Calculated properties

Formula & Space group & System & Theory & Remark & Result & experiment \\
\hline
TaSiC2 & R3m & - & PET-OMAD-S (machine-learned potential) & - & lowest ω_opt(Γ) (< 0 if imaginary) 139.7 1/cm & - \\
tetragonal ZrAl3 & - & - & DFT-r2SCAN & - & lattice constant a 3.998 Å; cell length c 17.21 Å; density 4.156 g/cm³; mean nearest-neighbour distance 2.828 Å; minimum first-shell distance around Al 2.827 Å; longest Al bond length in the first coordination shell 3.015 Å & a = 4.014, c = 17.315 Å (powder X-ray diffraction), density = 4.1 g/cm³ (tetragonal) \\
Hf2ZrN2 & R3m & - & DFT-r2SCAN & doubtful: the average over energy may be far from the value at the Fermi level itself, and can even change the other way & DOS near E_F (about ±0.2 eV) 0.305 states/eV per atom & - \\
tetragonal Li2TaNbO6 & P4/m & - & DFT-PBE & - & lattice constant a 5.419 Å; cell length c 3.941 Å; density 5.506 g/cm³; mean nearest-neighbour distance 2.065 Å & - \\
trigonal Ga2NP & P3m1 & (0001)-plane biaxial strain: -3.6% & DFT-PBE & - & calculated energy gap 0.00 eV & - \\
rhombohedral TaV2MoSe6 & R3 & - & DFT-PBEsol & doubtful: it includes the strain energy of another functional's geometry & E_f -0.58 eV per atom & - \\
tetragonal MnCo3PtNi3 & P-4m2 & - & WC & - & net magnetic moment μ 1.12 μ_B/atom & - \\
tetragonal NbRu2Co & P4/mmm & - & rSCAN & - & mean atomic volume 13.7 Å³ per atom & - \\
TiW & Pm-3m & -0.5% biaxial strain in the (001) plane & PW91 & - & mean atomic volume 16.0 Å³ per atom & - \\
tetragonal WS3 & P4/ncc & - & revTPSS & - & conduction-band effective mass 0.67 m_e & - \\
monoclinic Ga4AlAs5 & Cm & uniaxial [010] strain of +1% & GFN1-xTB (tight binding) & - & ΔE vs. the undeformed cell 0.512 meV atom⁻¹; applied uniaxial stress (σ > 0 for tension) 0.709 GPa & - \\
hexagonal ZrCrN2 & P-6m2 & - & DFT-PBEsol & - & lowest ω_opt(Γ) (< 0 if imaginary) 200.3 1/cm & - \\
trigonal In2AlSb3 & P3m1 & - & DFT-PBEsol & - & lattice constant a 4.529 Å; cell length c 11.06 Å; density 5.254 g/cm³; mean nearest-neighbour distance 2.741 Å & - \\
zincblende AlP & F-43m & uniaxial [110] strain of -0.8% & DFT-r2SCAN & without LO-TO splitting & top zone-centre optical mode 442 1/cm & unstrained AlP (zincblende, F-43m): zone-centre TO phonon = 54.62 meV (300 K) \\
hexagonal InC & P6_3mc & - & DFT-r2SCAN & - & mean atomic volume 16.9 Å³ per atom & - \\
rhombohedral NiAl & R-3m & - & DFT (LDA) & - & DOS near E_F (about ±0.2 eV) 0.371 states/eV per atom; ⟨v_F⟩ 6.695 10⁵ m/s & - \\
orthorhombic CsRb5Au2Ge8 & Pmm2 & - & rev-vdW-DF2 & - & calculated energy gap 0.80 eV & - \\
rhombohedral ScGa2AlO6 & R3 & (0001)-plane biaxial strain: -2.25% & DFT-PBEsol & doubtful & hole effective mass (harmonic mean over directions) 2.017 m_e & - \\
27R-SiC & R3m & -1.2% biaxial strain in the (0001) plane & EDIP (force field) & - & ΔE vs. the undeformed cell 4.849 meV atom⁻¹; average of the two in-plane principal stresses (tension taken as positive) -6.328 GPa & - \\
tetragonal TiNbO4 & I-4m2 & uniaxial [100] strain of +0.75% & DFT-PBE & - & cell length c 9.749 Å; density 4.506 g/cm³; mean nearest-neighbour distance 2.005 Å; minimum first-shell distance around Nb 2.000 Å; longest Nb bond length in the first coordination shell 2.042 Å; mean lateral strain ε_lat -0.311 % & - \\
tetragonal Rb2PtH4 & I4/mmm & - & optB88-vdW & - & elastic stiffness constant C33 33.75 GPa; elastic stiffness constant C44 9.01 GPa; Poisson's ratio ν_H in the Hill approximation 0.295; aggregate compressional wave velocity V_P 2.522 km s⁻¹; isotropic aggregate V_S 1.360 km s⁻¹; Debye temperature (elastic) 164.8 K & - \\
orthorhombic TaSbO5 & Amm2 & - & SevenNet-l3i5 (machine-learned potential) & - & B_0 178 GPa & - \\
monoclinic InAlGa2As2Sb2 & Pm & - & DFT-r2SCAN & - & calculated energy gap 0.32 eV & - \\
CsLi3S2 & P-3m1 & +2% biaxial strain in the (0001) plane, other dimensions held & GW (G0W0@LDA) & - & calculated energy gap 4.41 eV & - \\